Computed values

Within DFT-PBE, an Al substitutional on Si (site 6 of 7) in Ge3Si7 (Cm) (on 1 of 21 sublattice sites) is found to have a theoretical max. energy gap near E_F of 0.462 eV and a theoretical E_gap (HOMO-LUMO) of 0.000 eV. In experiments on Si0.7Ge0.3 (alloy, amorphous), the optical gap is 1.5 eV (film, hydrogenated (a-SiGe:H), Tauc plot). Within PBE0, wurtzite CdTe (P63mc) is found to have a theoretical max. energy gap near E_F of 2.176 eV and a theoretical E_gap (HOMO-LUMO) of 2.176 eV. When CdTe (P63mc) is measured, the band gap is 1.47 eV (film, UV-Vis absorption). Within DFT-HSE06, a La substitutional on Ba in rhombohedral BaTiO3 (R3m) (La doping level: 25%) is found to have a theoretical max. energy gap near E_F of 3.494 eV and a theoretical E_gap (HOMO-LUMO) of 0.000 eV. Experimentally, undoped BaTiO3 (tetragonal perovskite) has a band gap of 3.2 eV (approximate value). An Ag substitutional on Ca in cubic CaF2 (on 1 of 8 sublattice sites) was studied in HSE06@PBE, where its theoretical max. energy gap near E_F equals 4.923 eV, its theoretical E_gap (HOMO-LUMO) equals 2.537 eV, its total spin moment per cell equals 1 μB and its largest local spin magnetic moment μ_spin equals 0.570 μB. As measured, undoped CaF2 (Fm-3m) has an optical gap of 11.11 eV (single crystal, synchrotron normal-incidence reflectance). Within DFT-PBEsol, a neutral Se vacancy (next to 3 Mg and 1 Zn) in MgZnSe2 (P3m1) (36-atom cell) is found to have a theoretical max. energy gap near E_F of 1.562 eV and a theoretical E_gap (HOMO-LUMO) of 1.562 eV. Within PBE+D3(BJ), a neutral In antisite on the Ga site (site 1 of 2) in InGa2AlO6 (R3) (40-atom supercell) is found to have a theoretical max. energy gap near E_F of 2.603 eV and a theoretical E_gap (HOMO-LUMO) of 2.603 eV. CdMg3O4 (P-4m2) was studied in DFT-PBEsol, where its theoretical max. energy gap near E_F equals 1.700 eV and its theoretical E_gap (HOMO-LUMO) equals 1.700 eV. A neutral As antisite on the Al site (next to 4 P) in In2Al2P3As (Amm2) (32-atom supercell) was studied in DFT-PBE, where its theoretical max. energy gap near E_F equals 0.502 eV and its theoretical E_gap (HOMO-LUMO) equals 0.502 eV. Within PBE+D3(BJ), a neutral native S interstitial in TiSnS4 (P3m1) (24-atom supercell) is found to have a theoretical max. energy gap near E_F of 0.477 eV and a theoretical E_gap (HOMO-LUMO) of 0.477 eV. Within DFT-PBEsol, Se substituting for As (next to 2 Al and 2 In) in InGaAlAs3 (Imm2) (6.67% Se) is found to have a theoretical max. energy gap near E_F of 0.339 eV and a theoretical E_gap (HOMO-LUMO) of 0.000 eV. Ge3N4 (P31c) was studied in DFT-HSE06, where its theoretical max. energy gap near E_F equals 4.050 eV and its theoretical E_gap (HOMO-LUMO) equals 4.050 eV. A Cl substitutional on O (next to 1 Ge and 2 Si) in GeSiO4 (Cmmm) (on 1 of 16 sublattice sites) was studied in HSE06+D3(BJ), where its theoretical max. energy gap near E_F equals 3.446 eV and its theoretical E_gap (HOMO-LUMO) equals 0.000 eV. A F substitutional on O (site 3 of 5) in In2GeSiO7 (Cm) (on 1 of 21 sublattice sites) was studied in DFT (LDA), where its theoretical max. energy gap near E_F equals 2.118 eV and its theoretical E_gap (HOMO-LUMO) equals 0.000 eV. A neutral P vacancy in Al2NP (R3m) (28-atom cell) was studied in WC, where its theoretical max. energy gap near E_F equals 0.283 eV and its theoretical E_gap (HOMO-LUMO) equals 0.000 eV. Within PBE+D3(BJ), an O substitutional on Cl in Ba2F2BrCl (P4mm) (on 1 of 4 sublattice sites) is found to have a theoretical max. energy gap near E_F of 3.553 eV and a theoretical E_gap (HOMO-LUMO) of 1.167 eV. A Ge substitutional on Al in CaLaAlO4 (I4mm) (on 1 of 5 sublattice sites) was studied in DFT-HSE06, where its theoretical max. energy gap near E_F equals 4.063 eV and its theoretical E_gap (HOMO-LUMO) equals 0.000 eV. The neutral O vacancy in HfSiO4 (F-43m) (24-atom supercell) was studied in DFT-PBEsol, where its theoretical max. energy gap near E_F equals 3.710 eV and its theoretical E_gap (HOMO-LUMO) equals 3.710 eV. Experimentally, undoped HfSiO4 (amorphous) has a band gap of 6.0 eV. N substituting for O (next to 4 Al) in Al4SnO8 (C2/m) (1 in 24) was studied in HSE06@PBE, where its theoretical max. energy gap near E_F equals 2.860 eV, its theoretical E_gap (HOMO-LUMO) equals 1.970 eV, its total spin moment per cell equals 1 μB and its largest local spin magnetic moment μ_spin equals 0.222 μB. Within DFT-PBE, a Br substitutional on S in Cd6S3Te2Se (P31m) (on 1 of 9 sublattice sites) is found to have a theoretical max. energy gap near E_F of 0.305 eV and a theoretical E_gap (HOMO-LUMO) of 0.000 eV. A Si substitutional on Al (site 3 of 3) in Mg2GaAl3O8 (P1) (on 1 of 6 sublattice sites) was studied in MS2, where its theoretical max. energy gap near E_F equals 3.372 eV and its theoretical E_gap (HOMO-LUMO) equals 0.000 eV. Within WC, a F substitutional on O (site 2 of 3) in Pb2ZrTiO6 (I4mm) (F doping level: 16.7%) (remark: doubtful: the moment doesn't fit the electron count, so bands are partly filled on this k-mesh) is found to have a theoretical max. energy gap near E_F of 2.703 eV and a theoretical E_gap (HOMO-LUMO) of 0.000 eV. Within DFT-PBEsol, a Cd substitutional on Ga in Ga2S2Te (I41md) (on 1 of 12 sublattice sites) is found to have a theoretical max. energy gap near E_F of 1.890 eV and a theoretical E_gap (HOMO-LUMO) of 0.000 eV. TeSe (P2) was studied in DFT-HSE06, where its theoretical max. energy gap near E_F equals 0.695 eV and its theoretical E_gap (HOMO-LUMO) equals 0.695 eV. As measured, Se0.5Te0.5 (alloy, P3121) has an optical gap of 0.75 eV (approximate, nominal composition, optical absorption). Within r2SCAN+D3(BJ), P substituting for Te (site 3 of 3) in BiSb3Se3Te3 (Cm) (1 in 9) (remark: doubtful: the moment doesn't fit the electron count, so bands are partly filled on this k-mesh) is found to have a theoretical max. energy gap near E_F of 0.402 eV and a theoretical E_gap (HOMO-LUMO) of 0.000 eV. Within PBE0, a N substitutional on O (3-fold site) in MgPbSn2O6 (R3) (on 1 of 18 sublattice sites) (remark: doubtful) is found to have a theoretical max. energy gap near E_F of 1.900 eV. A B substitutional on C in LiC (Immm) (-1.5% biaxial strain in the (100) plane, 1/16 doping) was studied in DFT-PBE, where its theoretical max. energy gap near E_F equals 1.752 eV and its theoretical E_gap (HOMO-LUMO) equals 0.784 eV. Within DFT-r2SCAN, CaCrF4 (I4/mcm) is found to have a theoretical max. energy gap near E_F of 2.367 eV and a theoretical E_gap (HOMO-LUMO) of 2.367 eV. The neutral O vacancy (site 1 of 2) in MgZnSn2O6 (R3) (40-atom supercell) was studied in DFT-PBEsol, where its theoretical max. energy gap near E_F equals 1.514 eV and its theoretical E_gap (HOMO-LUMO) equals 1.514 eV. Within DFT-PBEsol, N substituting for O (next to 1 Mg and 3 Zn) in MgZnO2 (Pmn21) (under +1% of biaxial strain in the (001) plane ({100} on the underlying tetragonal axes), 6.25% N) is found to have a theoretical max. energy gap near E_F of 1.200 eV and a theoretical E_gap (HOMO-LUMO) of 0.136 eV. In experiments on MgZnO2 (alloy, P63mc), the band gap is 4.5 eV (film). A Pb substitutional on Li in LiCNS (P63mc) (on 1 of 8 sublattice sites) was studied in DFT-HSE06, where its theoretical max. energy gap near E_F equals 2.964 eV, its theoretical E_gap (HOMO-LUMO) equals 0.065 eV, its total spin moment per cell equals 1 μB and its largest local spin magnetic moment μ_spin equals 0.266 μB. HZn2AsO5 (P-1) was studied in DFT-PBEsol, where its theoretical max. energy gap near E_F equals 2.446 eV and its theoretical E_gap (HOMO-LUMO) equals 2.446 eV. S substituting for N (next to 6 Al) in ScAl3N4 (Pm-3m) (1 in 16) was studied in DFT-PBE, where its theoretical max. energy gap near E_F equals 1.806 eV and its theoretical E_gap (HOMO-LUMO) equals 0.000 eV.